* vacancy-ordered double perovskite caesium hexachloroplumbate(IV) (space group Fm-3m, cubic): GGA-PBE average volume per atom 35.3 Å³/atom [measured: volume 31.39 Å³/atom (diffraction)]
* InAl3N2P2 (space group Pm, monoclinic): PET-OMat-S (machine-learned potential) average volume per atom 16.2 Å³/atom
* Sn2ZnCd3SSe5 (space group P3m1): GGA-PBE D_calc 4.879 g/cc, mean nearest-neighbour distance 2.670 angstrom, a 4.264 angstrom, c lattice constant 23.06 angstrom, average Sn-site bond length (4 nearest neighbors) 2.914 angstrom
* AgInAsCl (space group P3m1, trigonal): HSE06@PBE theoretical minimum vertical band gap 1.020 eV
* LaIn3 (space group Pm-3m, cubic): GGA-PBE (remark: doubtful) mean magnitude of the group velocity on the Fermi surface 5.896 10⁵ m/s
* WSSe, sheet: LDA in-plane ⟨Y_2D⟩ 138.1 N/m
* WMoO6 (space group Pmm2, orthorhombic): GGA-PBEsol (remark: without LO-TO splitting) ω_max(Γ) 964 cm-1
* Pt2Pd2GeSi3 (space group Pm, monoclinic), -4.5% biaxial strain in (001), no Poisson relaxation: LDA mean nearest-neighbour distance 2.369 angstrom, shortest Ge–X distance (X in the first shell) 2.435 angstrom, longest Ge bond length in the first coordination shell 2.661 angstrom